Computed values

Q: What does PET-OMat-S (machine-learned potential) give for InBSb2 (P-4m2) (+1.5% uniaxial strain along [001])?
A: The mean atomic volume is 26.5 Å³ per atom.

Task: estimate the GGA-PBE result for FeNi (Pm-3m).
Answer: mean atomic volume 11.6 Å³ per atom
In the lab, FeNi (P4/mmm) shows a volume of 11.49 Å³/atom (diffraction).

Q: What does AM05 give for NaLiHgTe2 (P-4m2)?
A: The mean atomic volume is 30.1 Å³ per atom.

Q: What does GGA-PBE give for monoclinic Ti₃VB₄ (titanium vanadium boride) (Pm) (biaxially strained by +2% in the (001) plane)?
A: The mean atomic volume is 10.6 Å³ per atom.

Q: What does PET-OMat-S (machine-learned potential) give for tetragonal Sr₂TiMnO₆ (strontium titanium manganese oxide) (P4/mmm) (remark: not the ground state)?
A: The mean atomic volume is 12.0 Å³ per atom.

Task: estimate the GGA-PBE result for GePbCSn (Pmm2).
Answer: mean atomic volume 24.1 Å³ per atom

Q: What does MACE-MPA-0 (machine-learned potential) give for monoclinic GeSi₂ (C2/m) (+2.4% axial strain in the [100] direction)?
A: The mean atomic volume is 21.6 Å³ per atom.

Q: What does GGA-PBEsol give for cubic strontium magnesium tungstate (Fm3̄m)?
A: The mean atomic volume is 12.3 Å³ per atom.

Task: estimate the optB88-vdW result for cubic Li₃NbS₄ (lithium niobium sulfide) (P4̄3m).
Answer: mean atomic volume 26.9 Å³ per atom

Q: What does PET-OMat-S (machine-learned potential) give for hexagonal Co₄NiGe (cobalt nickel germanide) (P6̄m2) (pressure: 5 GPa)?
A: The mean atomic volume is 11.1 Å³ per atom.

Task: estimate the MACE-MPA-0 (machine-learned potential) result for tetragonal TlGaSeTe (P4₂/mcm).
Answer: mean atomic volume 30.6 Å³ per atom

Q: What does PET-MAD-S 1.6 (machine-learned potential) give for tetragonal intermetallic TaWRu₃Co₃ (P4mm)?
A: The mean atomic volume is 13.0 Å³ per atom.

Task: estimate the AM05 result for tetragonal Ga₅N₄As (I4̄m2).
Answer: mean atomic volume 13.4 Å³ per atom

Task: estimate the MACE-MPA-0 (machine-learned potential) result for ErAl2 (Fd-3m).
Answer: mean atomic volume 20.0 Å³ per atom

Task: estimate the PET-OMat-S (machine-learned potential) result for trigonal intermetallic Ag₈Cu₇Al (P3m1) (-1.5% axial strain in the [112̄0] direction).
Answer: mean atomic volume 15.1 Å³ per atom

Q: What does GGA-PBEsol give for tetragonal PtZrP₂ (platinum zirconium phosphide) (P4/nmm)?
A: The mean atomic volume is 15.7 Å³ per atom.

Q: What does GGA-PBEsol give for monoclinic Ge₂Bi₂SeSTe₃ (Cm) (pressure: 2 GPa)?
A: The mean atomic volume is 27.5 Å³ per atom.

Task: estimate the MACE-MPA-0 (machine-learned potential) result for FeIr2Ni4Ge (P4/mmm) (-1.5% biaxial strain in the (100) plane).
Answer: mean atomic volume 12.2 Å³ per atom

Q: What does LAK give for hexagonal Fe₂OS (P6̄m2) (pressure: 10 GPa) (remark: doubtful)?
A: The mean atomic volume is 11.9 Å³ per atom.

Q: What does SevenNet-0 (machine-learned potential) give for tetragonal EuNb₂O₆ (europium niobium oxide) (P4/mmm) (-1% axial strain in the [001] direction)?
A: The mean atomic volume is 14.2 Å³ per atom.

Q: What does GGA-PBEsol give for rhombohedral BiRuFe₂O₆ (bismuth ruthenium iron oxide) (R3) (remark: doubtful)?
A: The mean atomic volume is 11.3 Å³ per atom.

Q: What does GGA-PBEsol give for cubic perovskite barium titanium oxide?
A: The mean atomic volume is 12.5 Å³ per atom.
Experimentally, it has a volume of 13.14 Å³/atom (298 K, diffraction).

Q: What does PBE+D3 give for 3C-SiC (F-43m) (-3% biaxial strain in the (111) plane)?
A: The mean atomic volume is 9.9 Å³ per atom.
In experiments on unstrained SiC (F-43m), the volume is 10.35 Å³/atom (diffraction).

Task: estimate the r²SCAN result for cubic La₂TiCoO₆ (lanthanum titanium cobalt oxide) (Fm3̄m) (pressure: 8 GPa) (remark: doubtful: the run may have ended in a false, metastable or unconverged electronic or spin state).
Answer: mean atomic volume 11.5 Å³ per atom

Task: estimate the rSCAN result for Ti4CN (I-4m2).
Answer: mean atomic volume 12.9 Å³ per atom

Task: estimate the r²SCAN+rVV10 result for trigonal Zn₂SeTe (P3m1).
Answer: mean atomic volume 25.3 Å³ per atom

Task: estimate the GGA-PBE result for PbVS3 (P63/mmc).
Answer: mean atomic volume 20.6 Å³ per atom

Task: estimate the GFN1-xTB (tight binding) result for hexagonal gallium monoarsenide (P6₃/mmc).
Answer: mean atomic volume 19.8 Å³ per atom
Measurements on GaAs (F-43m) find a volume of 22.59 Å³/atom (diffraction).

Q: What does GGA-PBEsol give for KTaO3 (Pm-3m) (+0.8% biaxial strain in the (001) plane)?
A: The mean atomic volume is 12.9 Å³ per atom.
Experiment gives unstrained KTaO3 (Pm-3m) a volume of 12.69 Å³/atom (298 K, diffraction).

Q: What does MACE-MPA-0 (machine-learned potential) give for A15 vanadium-gallium?
A: The mean atomic volume is 13.7 Å³ per atom.

Task: estimate the r²SCAN+D3(BJ) result for trigonal InB₅N₅P (P3m1).
Answer: mean atomic volume 9.8 Å³ per atom

Q: What does GGA-PBE give for InGaZnO4 (R3m)?
A: The mean atomic volume is 12.3 Å³ per atom.